First-principles data

When monoclinic Nb₂W₂S₅Te₃ (Pm, no. 6) is calculated with PET-OMat-S (machine-learned potential) (remark: doubtful: it includes the strain energy of another functional's geometry), the heat of formation is -0.65 eV per atom. We ran PBEsol on rhombohedral Li₉PN₂ (R3̄m, no. 166) and found that its heat of formation is -0.42 eV per atom. When monoclinic GeSiO₄ (P2₁/c, no. 14) is calculated with PBE+D3(BJ) (remark: doubtful: it includes the strain energy of another functional's geometry), the heat of formation is -2.19 eV per atom. When cubic CaZn₃F₈ (Pm3̄m, no. 221) is calculated with revPBE, the heat of formation is -2.80 eV per atom. We ran PBEsol on orthorhombic Pd₂GeSi (Pmn2₁, no. 31) (remark: doubtful: it includes the strain energy of another functional's geometry) and found that its heat of formation is -0.51 eV per atom. We ran PBE on triclinic RhSb₂Se₈ (P1̄, no. 2) and found that its heat of formation is -0.12 eV per atom. We ran r2SCAN on hexagonal WSeTe (P6₃mc, no. 186) (remark: doubtful: it includes the strain energy of another functional's geometry) and found that its heat of formation is -0.32 eV per atom. We ran SevenNet-l3i5 (machine-learned potential) on monoclinic MoP₄ (C2/c, no. 15) and found that its heat of formation is -0.37 eV per atom. We ran LDA on In2SeS (R3m) (remark: doubtful: it includes the strain energy of another functional's geometry) and found that its heat of formation is -0.53 eV per atom. We ran PBE+D3(BJ) on SnGeSiN4 (P21/m) (remark: doubtful: it includes the strain energy of another functional's geometry) and found that its heat of formation is -0.29 eV per atom. We ran PBE on trigonal Sn₃Ge₂Si (P3m1, no. 156) and found that its heat of formation is 0.14 eV per atom. We ran MACE-MPA-0 (machine-learned potential) on tetragonal SrCaHf₂O₆ (I4̄2m, no. 121) and found that its heat of formation is -3.53 eV per atom. When grossite (CaAl₄O₇) is calculated with WC (remark: doubtful: it includes the strain energy of another functional's geometry), the heat of formation is -3.07 eV per atom. In the lab, it shows a formation enthalpy of -4007 kJ/mol (298 K, alkali borate solution calorimetry at 1063 K). We ran MACE-MPA-0 (machine-learned potential) on orthorhombic SbTaO₄ (Pnna, no. 52) and found that its heat of formation is -2.42 eV per atom. When tetragonal HfTa₂C₃ (I4/mmm, no. 139) is calculated with LDA (remark: doubtful: it includes the strain energy of another functional's geometry), the heat of formation is -0.85 eV per atom. When orthorhombic SnSiO₄ (C222₁, no. 20) is calculated with r2SCAN, the heat of formation is -2.24 eV per atom.